Computed values

Task: estimate the HSE06 result for Ca2HfGeO6 [I4/m].
Answer: computed energy gap 6.19 eV

Q: What does PBEsol give for Pt3Au [Cmmm, #65]?
A: The N(E) within ~0.2 eV of E_F is 1.177 states/eV per atom and the average v_F is 3.919 10⁵ m/s.

Task: estimate the PBEsol result for CuBi2S3F [P2_1/m, #11] (+1% [010] uniaxial strain) (remark: doubtful: the cells may differ in a second way, such as a distortion that only some of them made, so their differences needn't come from the stated change).
Answer: unit-cell edge length a 7.564 Å, c 9.822 Å, density 7.091 g/cm^3, average nearest-neighbor distance 2.420 Å, shortest bond length from S to its first coordination sphere 2.273 Å and longest center-to-vertex distance in the S coordination polyhedron 2.902 Å

Task: estimate the sX-LDA result for Li2MgSn [F-43m].
Answer: N(E) within ~0.2 eV of E_F 0.073 states/eV per atom

Task: estimate the r2SCAN+D3(BJ) result for Kr [Fm-3m].
Answer: structural energy difference ΔE relative to the hcp phase 0.01 meV per atom

Q: What does PBEsol give for TaTiPt2 [P4/mmm, #123]?
A: The V/N is 15.9 Å³ per atom.

Q: What does PBEsol give for L10-ordered MnGa (+2% [110] uniaxial strain) (remark: not the ground state)?
A: The mean strain normal to the load axis is -0.987 %.

Q: What does optB88-vdW give for ordered Cd2Sn0.5Si0.5O4 [P2/m, #10] (P = 3 GPa) (remark: doubtful)?
A: The harmonic mean of the directional hole effective masses is 4.787 m₀.

Q: What does PBEsol give for OsPd8 [I4/mmm, #139]?
A: The V/N is 14.5 Å³ per atom.

In experiments on unstrained MoTe2 (2H, P63/mmc), the band gap is 1.0 eV (indirect, bulk).
Q: What does SCAN give for α-molybdenum(IV) telluride ((11-20) biaxial strain, ε = +1.5%)?
A: The computed energy gap is 0.95 eV.

Task: estimate the PET-OMat-S (machine-learned potential) result for Mo2W2PdPt7 [Pmm2, #25] ((001) biaxial strain, ε = +0.75%).
Answer: strain energy 2.740 meV per atom and average of the two in-plane principal stresses (tension taken as positive) 3.754 GPa

Task: estimate the PBEsol result for TaAlSi [P3112].
Answer: computed energy gap 0.00 eV

Task: estimate the r²SCAN result for ordered In0.75Al0.125Ga0.125P [Amm2, #38].
Answer: enthalpy of formation -0.43 eV per atom

Task: estimate the LDA result for boron monosulfide [Fmm2, #42] (remark: doubtful).
Answer: electron effective mass m* 0.58 m₀

Task: estimate the MACE-MPA-0 (machine-learned potential) result for ordered In0.25Ga0.75Ni [R-3m, #166].
Answer: V/N 13.3 Å³ per atom

Task: estimate the rev-vdW-DF2 result for Li2TeBr6 [R-3].
Answer: enthalpy of formation -1.16 eV per atom

Task: estimate the PBEsol result for CeCoNiBi2 [P4/nmm, #129].
Answer: density 10.98 g/cm^3, average nearest-neighbor distance 2.678 Å, unit-cell edge length a 4.559 Å, c 9.834 Å and average Bi-site bond length (first coordination sphere) 2.573 Å

Q: What does r2SCAN+D3(BJ) give for PbZn2O3 [Immm, #71] (P = 2.5 GPa)?
A: The V/N is 12.2 Å³ per atom.

Task: estimate the PET-OMAD-S (machine-learned potential) result for Ba3Au2Hg2Sb4 [P-3m1, #164].
Answer: K_0 44 GPa

Q: What does PBEsol give for IrAu5 [Cmmm]?
A: The enthalpy of formation is 0.23 eV per atom.

Task: estimate the PBEsol result for SrMg5P4 [P-3m1, #164] ([11-20], [0001] shear strain component = +1.5%).
Answer: strain energy 0.564 meV per atom and stress in shear 0.575 GPa

Q: What does PBEsol+D3 give for MgHg5S2Te4 [P3m1, #156]?
A: The enthalpy of formation is -0.28 eV per atom.

Task: estimate the MACE-MPA-0 (machine-learned potential) result for IrNiZn6 [Pmm2, #25] (remark: without LO-TO splitting).
Answer: ω_max(Γ) 213 1/cm

Experiment gives VPt3 (I4/mmm) a volume of 14.36 Å³/atom (diffraction).
Task: estimate the r²SCAN result for D022 VPt3 [I4/mmm].
Answer: V/N 14.8 Å³ per atom

Task: estimate the MACE-MPA-0 (machine-learned potential) result for Tl2MnSiTe4 [I-42m, #121].
Answer: K_0 24 GPa

Q: What does PBEsol give for NpNi2Si2 [I4/mmm, #139] (remark: not the ground state)?
A: The magnetic moment per atom is 0.70 Bohr magnetons per atom.

Task: estimate the PET-OMAD-S (machine-learned potential) result for In2AlGaTe4 [Cm].
Answer: min. optical phonon freq. at Γ (imag. as negative) 18.19 1/cm

Task: estimate the PBEsol result for BiMoN3 [Ama2, #40] (-1% [100] uniaxial strain).
Answer: electron effective mass m* 0.42 m₀

Q: What does r2SCAN+D3(BJ) give for tantalum disulphide [R-3m, #166] (P = 4 GPa)?
A: The reflectivity at 589 nm is 41.70 %, the RI at 589 nm is 1.689, the optical constant k at λ = 589 nm is 2.087, the RI at 193 nm is 2.756 and the optical constant k at λ = 193 nm is 1.969.

Task: estimate the PBEsol result for Mo3IrPtAl3 [P3] (P3 order with 50% unlike pairs).
Answer: enthalpy of formation -0.25 eV per atom

Task: estimate the PET-MAD-S 1.6+D3(BJ) (machine-learned potential) result for HfGeN2O [Cc] (-1.5% biaxial strain in the (001) plane).
Answer: V/N 16.4 Å³ per atom

Task: estimate the PBEsol result for SrCaZnP2 [Cmc21] (-1% biaxial strain in the (001) plane).
Answer: strain energy 1.780 meV per atom and average of the two in-plane principal stresses (tension taken as positive) -1.222 GPa